Computed values

Within GGA-PBEsol, ordered Ge0.5Si0.5O2 in P2_1, No. 4 is found to have a theoretical E_gap of 4.1 eV. Within LAK, ordered Hf0.5Zr0.5O2 in Cmmm, No. 65 (remark: doubtful: it includes the strain energy of another functional's geometry) is found to have a total-energy difference E − E_Pc of 27.68 meV/atom. Within r²SCAN, LaAlPb intermetallic in I4_1md, No. 109 is found to have a formation enthalpy of -0.5 eV atom⁻¹. AgCuSn in P3m1 (on the lattice of AgCuAl) was studied in r2SCAN+rVV10, where its density of states within about 0.2 eV of the Fermi energy equals 0.222 states/eV per atom. SbAgSn2Al2 in P-6m2 was studied in GGA-PBE, where its mean atomic volume equals 23 Å³ per atom. Within EAM (force field), CoCu3 in R-3m is found to have a bulk elastic modulus of 134 GPa. Within GGA-PBE, LaBiGa2O6 in P4/mmm is found to have a lattice constant a of 3.912 Å, a c-axis lattice parameter of 7.811 Å, a density of 8.104 g/cm^3, an average distance from each atom to its closest neighbor of 2.114 Å, a shortest Ga–X distance (X in the first shell) of 1.944 Å and a maximum distance from Ga to its first-shell neighbors of 1.962 Å. Within GGA-PBE, TiNbO4 (titanium niobium oxide) in P-4m2, No. 115 (at 7.5 GPa) is found to have a lattice constant a of 3.450 Å, a c-axis lattice parameter of 5.074 Å, a density of 5.629 g/cm^3, an average distance from each atom to its closest neighbor of 1.963 Å, a shortest O–X distance (X in the first shell) of 1.962 Å and a maximum distance from O to its first-shell neighbors of 1.964 Å. Within PBE+D3(BJ), MoNbS4 (molybdenum niobium sulfide) in P-6m2, No. 187 (+1.2% biaxial strain in the (0001) plane) (remark: without LO-TO splitting) is found to have a top zone-centre optical mode of 437 cm^-1. Within GGA-PBE, ZnIn2S2Se2 in Cmm2, No. 35 (remark: without LO-TO splitting) is found to have a top zone-centre optical mode of 296 cm^-1. NiAs-type NiTe was studied in GGA-PBEsol (remark: doubtful), where its density of states within about 0.2 eV of the Fermi energy equals 0.535 states/eV per atom and its mean magnitude of the group velocity on the Fermi surface equals 5.191 10⁵ m/s. Within PET-OMAD-S (machine-learned potential), LiRuIn2 intermetallic in Fm-3m, No. 225 is found to have a formation enthalpy of -0.2 eV atom⁻¹. pyrite-type SiO2 in Pa-3 (at 8 GPa) was studied in GGA-PBE, where its mean atomic volume equals 7 Å³ per atom. As measured, SiO2 (P3221) at ambient pressure has a volume of 12.58 Å³/atom (298 K, diffraction). Within GGA-PBEsol, LaLuAl2O6 (lanthanum lutetium aluminum oxide) in I-42m, No. 121 (-1.2% biaxial strain in the (100) plane) is found to have a theoretical E_g (direct) of 3.838 eV. Cs2SnBr3I3 in R3m, No. 160 was studied in GGA-PBEsol, where its theoretical E_gap equals 0.4 eV. When Cs2SnBr3I3 (cubic, Fm-3m) is measured, the band gap is 1.43 eV. TaVMoO8 (tantalum vanadium molybdenum oxide) in Cm, No. 8 (-1% uniaxial strain along [001]) was studied in HSE, where its theoretical E_gap equals 2.3 eV.